First-principles data

| Formula | Symmetry | measured | Functional | Remark | Formation energy [eV per atom] |
|---|---|---|---|---|---|
| tetragonal CeGa₂Al₂ | I4/mmm | - | PBE | - | -0.43 |
| rhombohedral CdSnPSb | R3m | - | PBEsol | - | 0.12 |
| orthorhombic LaNbO₄ | Cmmm | - | SCAN | - | -3.24 |
| tsumoite (BiTe) | - | formation enthalpy = -34 kJ/mol (298 K, EMF of concentration cells) | PBE+D3(BJ) | - | -0.20 |
| Li2SbNbO6 | R3 | - | revTPSS | doubtful: it includes the strain energy of another functional's geometry | -2.06 |
| trigonal HfZrTiO₆ | P3m1 | - | PBE | - | -3.20 |
| orthorhombic ZnSnO₃ | Pnma | - | r2SCAN | - | -1.70 |
| rhombohedral Li₄AgCl₅ | R3̄m | - | PBE+D3(BJ) | doubtful: it includes the strain energy of another functional's geometry | -1.67 |
| trigonal ScGe₂SbS₅ | P3m1 | - | LDA | - | -0.81 |
| In4AlAsSb4 | R-3m | - | PBEsol | - | 0.00 |
| orthorhombic Tm₂CoB₄ | Ibam | - | PBE | - | -0.04 |
| monoclinic GeSn₃Si₂N₈ | C2 | - | SevenNet-l3i5 (machine-learned potential) | - | -0.18 |